Computed values

Q: What does r²SCAN give for a (11$\bar{2}$0) slab of Sc$_{4}$InC$_{2}$S (P$\bar{6}$m2) (6.7 Å film)?
A: The density of states within about 0.2 eV of the Fermi level is 0.261 states/eV per atom.

Q: What does HSE06 give for a (110) slab of Au$_{5}$Cu$_{2}$ (C2/c) (8.9 Å film)?
A: The calculated band gap is 0.00 eV.

Task: estimate the r²SCAN result for Ti$_{2}$V$_{2}$C$_{3}$N (R$\bar{3}$m).
Answer: density of states within about 0.4 eV of the Fermi level 0.433 states/eV per atom

Q: What does r2SCAN+D3(BJ) give for HfH$_{2}$S$_{2}$ (C2/m)?
A: The shear modulus (Hill average) is 14.51 GPa, the Young's modulus (Hill average) is 35.13 GPa and the Poisson's ratio (Hill average) is 0.211.

Q: What does PBEsol give for silicon-site gallium (next to 4 Mn and 1 Si) in MnFeSi$_{4}$ (P4/mmm) (1 in 36)?
A: The density of states within about 0.4 eV of the Fermi level is 0.521 states/eV per atom, the spin polarisation near the Fermi level is -12.65 %, the net spin moment of the cell is 4.591 μB and the largest spin moment on one atom is 0.515 μB.

Q: What does HISS give for a (0001) slab of Ru (R$\bar{3}$m) (4.3 Å film)?
A: The density of states within about 0.2 eV of the Fermi level is 0.817 states/eV per atom.

Q: What does PBEsol give for cadmium-site calcium in cinnabar CdTe (P3$_{1}$21) (1 in 12)?
A: The lattice constant a is 4.503 Å, the lattice constant c is 10.38 Å, the mean distance from the doped site to its 4 nearest neighbours is 3.108 Å and the change in volume per atom is -0.425 %.

Q: What does TASK give for a sulfur substitutional on chlorine (S_Cl) in PbN3Cl (P21/m, No. 11) (site fraction 1/6) (remark: doubtful: the moment doesn't fit the electron count, so bands are partly filled on this k-mesh)?
A: The net spin moment of the cell is 0.787 μB and the largest spin moment on one atom is 0.205 μB.

Q: What does PBEsol give for a (10$\bar{1}$0) slab of Mg$_{3}$PdAl$_{3}$Ge$_{2}$ (P$\bar{6}$2m) (17.5 Å film)?
A: The surface energy is 0.99 J/m².

Q: What does HSE06 give for a (10$\bar{1}$1) slab of Ta$_{3}$Nb$_{4}$Co$_{6}$ (R$\bar{3}$m) (8.4 Å film)?
A: The work function is 4.14 eV.

Task: estimate the PBEsol result for SrTa4O11 (P6322).
Answer: lattice constant a 6.241 Å and lattice constant c 12.36 Å
As measured, SrTa4O11 (P6322) has a = 6.254, c = 12.332 Å (295 K, diffraction).

Task: estimate the r²SCAN result for a neutral missing titanium atom (13-fold site) in Ti$_{6}$CuGa$_{2}$ (P$\bar{6}$2m) (27-atom cell).
Answer: mean outward shift of the defect site's first shell of neighbours -0.021 Å and largest shift of a host atom 0.163 Å

Q: What does r²SCAN give for alpha-SnO (P4/nmm) (remark: doubtful: the gap is so narrow that the bands may be crossed or inverted)?
A: The calculated smallest direct gap is 2.206 eV.
Experimentally, SnO (P4/nmm) has a smallest direct gap of 2.27 eV.

Task: estimate the TASK result for TaNbCo$_{4}$ (P$\bar{6}$m2).
Answer: density of states within about 0.4 eV of the Fermi level 1.045 states/eV per atom, spin polarisation near the Fermi level -34.17 % and largest spin moment on one atom 1.820 μB

Task: estimate the PBEsol result for SrEuMg2Bi4 (Cmcm).
Answer: longitudinal speed of sound in a polycrystal 2.880 km/s, transverse speed of sound in a polycrystal 1.671 km/s and elastic Debye temperature 178.1 K

Q: What does PBEsol give for iron-site ruthenium in Fe$_{4}$Co$_{5}$ (I4/mmm) (1 in 12)?
A: The density of states within about 0.4 eV of the Fermi level is 0.992 states/eV per atom, the spin polarisation near the Fermi level is -56.37 %, the net spin moment of the cell is 56.26 μB and the largest spin moment on one atom is 2.677 μB.

Task: estimate the BEEF-vdW result for NbV$_{7}$Pd (Imm2).
Answer: calculated band gap 0.00 eV

Q: What does r²SCAN give for cadmium-site silver in CdSnAsSb (Cc) (1 in 8)?
A: The substitution energy is 1.00 eV.

Task: estimate the LAK result for oxygen-site chlorine in rutile PbO$_{2}$ (1 in 16) (remark: doubtful: it includes the strain energy of another functional's geometry).
Answer: substitution energy 0.62 eV

Task: estimate the optB88-vdW result for a neutral native selenium interstitial in KScSe$_{2}$ (R$\bar{3}$m) (28-atom cell, from the pure elements) (remark: doubtful: it includes the strain energy of another functional's geometry).
Answer: formation energy 1.95 eV

Q: What does r²SCAN give for Mo substituting for Fe (15-fold site) in Fe5Si3 (P63/mcm) (1 in 20) (remark: doubtful: the cells may differ in a second way, such as a distortion that only some of them made, so their differences needn't come from the stated change)?
A: The lattice constant c is 4.665 Å, the mean distance from the doped site to its 15 nearest neighbours is 2.754 Å and the change in volume per atom is 1.924 %.

Task: estimate the HSE06 result for a (10$\bar{1}$0) slab of Ag$_{2}$CrO$_{2}$ (P$\bar{3}$m1) (10.1 Å film).
Answer: work function 4.79 eV

Q: What does SCAN+rVV10 give for Al substituting for Ag (site 2 of 2) in Ag3PSe4 (Pmn21) (1 in 12)?
A: The calculated widest gap near the Fermi level is 0.628 eV and the calculated gap between filled and empty levels is 0.628 eV.

Q: What does PBEsol give for a neutral missing germanium atom in LiLuPdGe (F$\bar{4}$3m) (32-atom cell, from the pure elements)?
A: The formation energy is 3.66 eV.

Q: What does PBEsol give for HfAu$_{2}$Al (P6$_{3}$/mmc)?
A: The volume is 17.9 Å³ per atom.

Q: What does HSE12s give for a two-dimensional structure of TaO$_{2}$I (Cmcm) (1 layer)?
A: The calculated band gap is 1.54 eV.

Q: What does r²SCAN give for a (110) slab of NbNi (P4/mmm) (13.4 Å film)?
A: The surface energy is 2.39 J/m².

Task: estimate the r²SCAN result for a (100)-oriented slab of Ru$_{4}$Ir$_{4}$Co (about 8 Å thick (on the ordered crystal's own axes), with Cu for the outermost Ir).
Answer: magnetic moment 0.38 μB per atom

Q: What does r2SCAN+D3(BJ) give for the (010) surface of Mg8Ag2In (Imm2) (7.1 Å film)?
A: The surface energy is 0.97 J/m².

Task: estimate the PBEsol result for Hf$_{2}$MnB$_{2}$ (P4/mbm).
Answer: volume 12.1 Å³ per atom

Task: estimate the PBEsol result for a (110)-oriented slab of Pd$_{8}$Te (about 12 Å thick).
Answer: density of states within about 0.2 eV of the Fermi level 1.095 states/eV per atom

Task: estimate the r²SCAN result for the (0001) surface of TaRh3 (P63/mmc) (8.8 Å film).
Answer: mean distance to the nearest neighbour 2.620 Å, distance between the film's outermost nuclei 6.570 Å and shortest distance between two atoms 2.595 Å